Computed values

DFT-LDA predicts that PtS8Sn2Zr (C2/m) has an average electron effective mass of 0.38 m_0.

DFT-LDA predicts that C15H10O2 (P-1) (remark: doubtful) has an average electron effective mass of 3.35 m_0.

PBEsol+D3(BJ) gives Sr2CaMgCl8 (Cmmm) an average electron effective mass of 0.52 m_0.

mBJ predicts that CuAu-ordered In0.5Ga0.5P ((001)-plane biaxial strain: -2.4%) (remark: doubtful) has an average electron effective mass of 0.25 m_0. Experimentally, In0.5Ga0.5P (alloy, F-43m) has an electron mass of 0.092 m_e (film, optically detected cyclotron resonance).